Computed values

Calculations on Ca2Ir4InGe3 (P-4m2, No. 115) ([001] axis strained uniaxially by -3.6%) with r2SCAN+D3(BJ) yield a DOS within ~0.2 eV of EF of 0.412 states/eV per atom, a strain energy of 7.643 meV atom⁻¹ and a uniaxial stress σ (positive in tension) of -3.832 GPa. With MACE-MPA-0 (machine-learned potential), we obtain for V2CoNiSi2 (P-4m2, No. 115) (biaxially strained by +1% in the (001) plane, cell otherwise fixed) a strain energy of 3.348 meV atom⁻¹ and a mean in-plane stress (negative in compression) of 3.846 GPa. Calculations on Pd8CuAgIn6 (I4/mmm, No. 139) with DFT-LDA yield a DOS within ~0.4 eV of EF of 0.354 states/eV per atom. With HSE03, we obtain for WNi4Al (F-43m, No. 216) (lattice parameters set to WMn4Al values) a DOS within ~0.2 eV of EF of 0.636 states/eV per atom and a DOS spin polarization near EF of -29.21 %. Calculations on FePdPt2Ni4 (P-4m2, No. 115) (at a pressure of 3 GPa) with mBEEF yield a DOS within ~0.4 eV of EF of 0.773 states/eV per atom, a DOS spin polarization near EF of -59.26 % and a maximum spin magnetic moment on a single atom of 3.230 μ_B. Calculations on gallium(II) selenide (GaSe) (Fm-3m, No. 225) with SCAN+rVV10 yield a DOS within ~0.2 eV of EF of 0.406 states/eV per atom and a mean magnitude of the group velocity on the Fermi surface of 9.883 10⁵ m/s. Calculations on Hg2CdSeTe2 (P3m1, No. 156) with PET-OMat-S (machine-learned potential) yield a softest optical mode frequency at q = 0 (negative if unstable) of 22.03 cm^-1. Calculations on In6P2AsSb3 (P3m1) with SevenNet-l3i5 (machine-learned potential) yield a softest optical mode frequency at q = 0 (negative if unstable) of 21.91 cm^-1. With PBEsol+D3, we obtain for arsenic monosulfide (AsS) (P63/mmc, No. 194) a calculated Eg of 0.00 eV. Experimentally, AsS (P21/c) has a band gap of 2.4 eV (single crystal, photoconductivity threshold). Calculations on SnGeSi6 (I-4, No. 82) (ε_biax = +1.2% in the (100) plane) with HSE06 hybrid DFT yield a c-axis lattice parameter of 11.31 angstrom, a theoretical density of 3.360 g cm⁻³, an average nearest-neighbor distance ⟨dNN⟩ of 2.400 angstrom, a shortest Sn–X distance (X in the first shell) of 2.571 angstrom, a longest Sn–X distance (X = first-shell neighbor) of 2.571 angstrom and an out-of-plane strain ε⊥ for the (100) orientation of -0.910 %. With HSE06 hybrid DFT, we obtain for NiTa2Se6 (C2/m) (at 0.5 GPa) a calculated Eg of 0.00 eV. With DFT (PBEsol), we obtain for MnCoNi6 (Pmm2, No. 25) an E_form of -0.02 eV/atom. Calculations on scheelite hafnium germanate (ε_biax = -1.2% in the (110) plane) with r2SCAN meta-GGA yield an optical absorption threshold at 10 per micron of 5.409 eV, a R(589 nm) of 12.42 %, an index of refraction at 589 nm of 2.089, an optical extinction coefficient at a wavelength of 589 nm of 0.000, an index of refraction at 193 nm of 2.621 and an optical extinction coefficient at a wavelength of 193 nm of 0.345. With r2SCAN meta-GGA, we obtain for SrVSbO6 (P-1, No. 2) (P-1-type order, 33% pairs of dissimilar atoms) an optical absorption threshold at 10 per micron of 3.309 eV, a R(589 nm) of 13.98 %, an index of refraction at 589 nm of 2.194, an optical extinction coefficient at a wavelength of 589 nm of 0.000, an index of refraction at 193 nm of 2.128 and an optical extinction coefficient at a wavelength of 193 nm of 1.054. With DFT (PBEsol), we obtain for perovskite rubidium calcium hydride (ε_biax = +2.4% in the (001) plane) a CBM effective mass of 0.49 m₀. Calculations on Na3LiSe4 (Amm2, No. 38) with DFT (PBEsol) yield a softest optical mode frequency at q = 0 (negative if unstable) of -48.25 cm^-1. With DFT-LDA, we obtain for AgCu2PSe4 (I-42m, No. 121) an atomic volume of 21.3 Å³ per atom. Calculations on NaZn4As3 (R-3m, No. 166) ([11-20] axis strained uniaxially by +0.8%) with PET-OMat-S (machine-learned potential) yield an atomic volume of 21.2 Å³ per atom. Experiment gives unstrained NaZn4As3 (R-3m) a volume of 20.61 Å³/atom (200 K, diffraction). Calculations on K2S3 (Cmc21) with HSE06 hybrid DFT yield a calculated lowest direct bandgap of 2.343 eV. With N12, we obtain for La2PtAs2 (P63/mmc) (+3% biaxial strain in the (0001) plane, other dimensions held) a DOS within ~0.2 eV of EF of 0.093 states/eV per atom, a strain energy of 29.15 meV atom⁻¹ and a mean in-plane stress (negative in compression) of 6.113 GPa. With MEAM (force field), we obtain for Pt2Al3 (P-3m1, No. 164) ([0001] axis strained uniaxially by +2.4%) a softest optical mode frequency at q = 0 (negative if unstable) of 128.5 cm^-1. With mBEEF, we obtain for Zn7Se6Te (R3m, No. 160) (remark: doubtful: it includes the strain energy of another functional's geometry) an E_form of -0.69 eV/atom. Calculations on MnFeIr2Co2Pb2 (P-4m2, No. 115) with DFT (PBEsol) yield a calculated Eg of 0.00 eV. Calculations on Nb4Ir3Rh (Pmmm) with PET-OMat-S (machine-learned potential) yield an E_form of -0.48 eV/atom.